LDA+SOC run on ThB6 (Pm-3m), Zr substituting for Th, 1 in 4 (remark: doubtful) finished: substitution energy = 2.55 eV
DFT (LDA) run on C40 vanadium disilicide (P6422, No. 181), (0001) surface, 10.6 Å film finished: density of states N(E) averaged over approximately EF ± 0.2 eV = 0.828 states/eV per atom, spin polarization near the Fermi level = -2.80 %, largest on-site spin moment = 0.642 μ_B
DFT (LDA) run on Ti2STeSe2, free-standing 2D crystal finished: mean NN distance = 2.491 angstrom, thickness between the outermost atoms = 3.734 angstrom, lattice parameter a = 6.905 angstrom, length of lattice vector b = 11.72 angstrom, mean separation ⟨d⟩ between selenium and its 3 closest neighbors = 2.517 angstrom, mean separation ⟨d⟩ between tellurium and its 3 closest neighbors = 2.717 angstrom
HSE06@PBE run on Li2TaNbO6 (R3, No. 146), point defect Na(Li) (site 1 of 2), 1 in 8 finished: calculated largest spacing between adjacent energy levels near the Fermi level = 5.328 eV, calculated HOMO-LUMO gap = 5.328 eV
HSE06@PBE run on Al5GaN6, (10-10) film, about 9 Å thick ({11-20} on the underlying hexagonal axes) finished: IP = 6.76 eV
DFT-PBE run on silicon(IV) oxide (P6322, No. 182), point defect V(O)^0 (site 2 of 2), 36-atom cell, Si-rich finished: defect formation enthalpy ΔHf = 1.06 eV
DFT (r2SCAN) run on GaAl2Sb2As (Imm2), (100) surface, 10.7 Å film finished: mean NN distance = 2.516 angstrom, vertical distance between the film's topmost and bottommost nuclei = 9.125 angstrom, minimum atomic pair distance r_min = 2.414 angstrom
DFT-PBE run on ZrTiN (Cmmm), (010) surface, 11.5 Å film finished: density of states N(E) averaged over approximately EF ± 0.2 eV = 0.906 states/eV per atom
DFT-PBEsol run on HfZrCN (R3m), Se substituting for N, 1 in 7 finished: lattice parameter a = 3.282 angstrom, c-axis length = 16.18 angstrom, mean distance between the dopant and its 6 nearest neighbours = 2.520 angstrom, volumetric strain based on volume per atom = 4.505 %
PBEsol+D3(BJ) run on BiSbTe3, Si substituting for Bi in a sheet, 12.5% Si finished: work function φ = 4.77 eV
PET-MAD-S 1.6 (machine-learned potential) run on ordered W0.5Mo0.5C (P-6m2, No. 187) finished: atomic volume = 10.5 Å3/atom
DFT-PBEsol run on VMoN2 (P-6m2, No. 187) finished: density of states N(E) averaged over approximately EF ± 0.2 eV = 0.523 states/eV per atom
DFT-PBEsol run on ScGa2N3 (P3m1, No. 156), point defect Li(i)^0, 48-atom cell, from the pure elements (remark: doubtful: it includes the strain energy of another functional's geometry) finished: defect formation enthalpy ΔHf = 1.79 eV
AM05 run on ordered NbAs0.25P0.75 (Cm, No. 8), point defect V(Nb)^0 (site 2 of 4), 24-atom cell finished: density of states N(E) averaged over approximately EF ± 0.4 eV = 0.521 states/eV per atom
DFT (LDA) run on TaWS2Te2 (Cm, No. 8), free-standing 2D crystal, 1 layer finished: calculated bandgap energy = 0.00 eV
DFT (r2SCAN) run on ScTaNb2Re2 (Imm2, No. 44), point defect Zr(Nb), 8.33% Zr finished: density of states N(E) averaged over approximately EF ± 0.4 eV = 0.490 states/eV per atom
hybrid DFT (HSE06) run on WTe2, sheet finished: calculated largest spacing between adjacent energy levels near the Fermi level = 1.738 eV, calculated HOMO-LUMO gap = 1.738 eV
DFT-PBEsol run on GdPt3 (Pm-3m, No. 221), (1 1 1) surface, 4.7 Å film finished: work function φ = 4.00 eV
WC run on WGeSi (I4mm, No. 107) finished: density of states N(E) averaged over approximately EF ± 0.2 eV = 0.181 states/eV per atom, Fermi-surface average of vF = 4.749 10⁵ m/s
PET-MAD-S 1.6+D3(BJ) (machine-learned potential) run on Cs2GeF6 (P-3m1) finished: atomic volume = 17.6 Å3/atom; vs measured: Cs2GeF6 (Fm-3m): volume 20.18 Å³/atom (diffraction)
DFT-PBE run on TiPdSi2 (Pmc21, No. 26), (0 1 0) surface, 9.6 Å film finished: mean NN distance = 2.439 angstrom, vertical distance between the film's topmost and bottommost nuclei = 8.878 angstrom, minimum atomic pair distance r_min = 2.378 angstrom
DFT (r2SCAN) run on ordered Hf0.75Zr0.25N (Pm-3m, No. 221) finished: density of states N(E) averaged over approximately EF ± 0.4 eV = 0.300 states/eV per atom, mixing energy relative to HfN and ZrN in the Fm-3m structure = 1.227 meV/atom
DFT-PBEsol run on GeSc2SeTe3 (Imm2), (010) surface, 14.5 Å film finished: IP = 4.55 eV
PET-MAD-S 1.6 (machine-learned potential) run on In2Ga2SbP3 (Fmm2, No. 42) finished: B0 = 63 GPa